Simulation summary

crystal  symmetry  theory  result  experiment
Mo1 O5 Sr2  P1  HSE06  high-frequency dielectric constant 3.19; min. optical phonon freq. (Γ point) 54 1/cm; wavenumber of the highest vibrational mode at the Brillouin zone center with TO–LO splitting 925 1/cm  -
Tb2Hf2O7  Ama2  HSE06  high-frequency dielectric constant 4.01; min. optical phonon freq. (Γ point) 70 1/cm; wavenumber of the highest vibrational mode at the Brillouin zone center with TO–LO splitting 817 1/cm  -
Ga2 O7 Y2 Zn1  Pnnm  r2SCAN  high-frequency dielectric constant 3.89; min. optical phonon freq. (Γ point) 44 1/cm; wavenumber of the highest vibrational mode at the Brillouin zone center with TO–LO splitting 724 1/cm  -
Mo2 O9 Ra3  R-3m  r2SCAN+U  high-frequency dielectric constant 4.78; min. optical phonon freq. (Γ point) -209 1/cm; wavenumber of the highest vibrational mode at the Brillouin zone center with TO–LO splitting 845 1/cm  -
Ac1 Al1 O6 Sr1 Ti1  F-43m  HSE06  high-frequency dielectric constant 4.35; min. optical phonon freq. (Γ point) 87 1/cm; wavenumber of the highest vibrational mode at the Brillouin zone center with TO–LO splitting 802 1/cm  -
O2 Sr1  I4/mmm  r2SCAN  high-frequency dielectric constant 3.10; min. optical phonon freq. (Γ point) 114 1/cm; wavenumber of the highest vibrational mode at the Brillouin zone center with TO–LO splitting 928 1/cm  -
Cu6 Dy1 Na1 O8  Pm-3  PBEsol+U, on the structure from r2SCAN+U  high-frequency dielectric constant 10.02  -
rhombohedral LaAlO3  R-3c  HSE06  high-frequency dielectric constant 4.17; min. optical phonon freq. (Γ point) 43 1/cm; wavenumber of the highest vibrational mode at the Brillouin zone center with TO–LO splitting 771 1/cm  electronic permittivity 4.51 (perovskite, single crystal, FTIR reflectivity with factorized TO-LO fit)
Ca5 Mg4 O24 V6  I4122  HSE06  high-frequency dielectric constant 3.32; min. optical phonon freq. (Γ point) 115 1/cm; wavenumber of the highest vibrational mode at the Brillouin zone center with TO–LO splitting 984 1/cm  -
Hf2 O6 Zr1  P42/nmc  HSE06  high-frequency dielectric constant 4.56; min. optical phonon freq. (Γ point) 28 1/cm; wavenumber of the highest vibrational mode at the Brillouin zone center with TO–LO splitting 738 1/cm  -
Gd2 Hf1 Mg1 O6  P21/c  HSE06, on the structure from r2SCAN  high-frequency dielectric constant 3.98  -
Ca1 O6 Ta2  Pbcn  r2SCAN  high-frequency dielectric constant 4.05; min. optical phonon freq. (Γ point) 48 1/cm; wavenumber of the highest vibrational mode at the Brillouin zone center with TO–LO splitting 905 1/cm  -
calcium ferrite-type CaAl2O4  -  HSE06  high-frequency dielectric constant 3.26; min. optical phonon freq. (Γ point) 146 1/cm; wavenumber of the highest vibrational mode at the Brillouin zone center with TO–LO splitting 819 1/cm  -
Al2 O5 Zr1  Cmcm  r2SCAN  high-frequency dielectric constant 3.44; min. optical phonon freq. (Γ point) -49 1/cm; wavenumber of the highest vibrational mode at the Brillouin zone center with TO–LO splitting 929 1/cm  -
Lu4Sc4GaAl7O24  I41/a  HSE06  high-frequency dielectric constant 3.53; min. optical phonon freq. (Γ point) 41 1/cm; wavenumber of the highest vibrational mode at the Brillouin zone center with TO–LO splitting 868 1/cm  -
Al1 Ge2 Hf3 La1 O18 Sr5  P3  r2SCAN  high-frequency dielectric constant 4.07; min. optical phonon freq. (Γ point) 37 1/cm; wavenumber of the highest vibrational mode at the Brillouin zone center with TO–LO splitting 829 1/cm  -
Er2 O5 Si1  P21/c  r2SCAN  high-frequency dielectric constant 3.49; min. optical phonon freq. (Γ point) 71 1/cm; wavenumber of the highest vibrational mode at the Brillouin zone center with TO–LO splitting 1074 1/cm  -
ordered SrHf0.5Zr0.5O3  P21/c  r2SCAN  high-frequency dielectric constant 4.16; min. optical phonon freq. (Γ point) 91 1/cm; wavenumber of the highest vibrational mode at the Brillouin zone center with TO–LO splitting 801 1/cm  -
Hf2 O6 Th1  C2/m  HSE06  high-frequency dielectric constant 3.79; min. optical phonon freq. (Γ point) 95 1/cm; wavenumber of the highest vibrational mode at the Brillouin zone center with TO–LO splitting 734 1/cm  -
ScAlO3 perovskite  Pnma  r2SCAN  high-frequency dielectric constant 4.11; min. optical phonon freq. (Γ point) 151 1/cm; wavenumber of the highest vibrational mode at the Brillouin zone center with TO–LO splitting 811 1/cm  -
Cr2 O7 Ti2  P-1  HSE06, on the structure from r2SCAN+U  high-frequency dielectric constant 5.32  -
La2 O2 Te1  I4/mmm  r2SCAN  high-frequency dielectric constant 6.18; min. optical phonon freq. (Γ point) 72 1/cm; wavenumber of the highest vibrational mode at the Brillouin zone center with TO–LO splitting 522 1/cm  -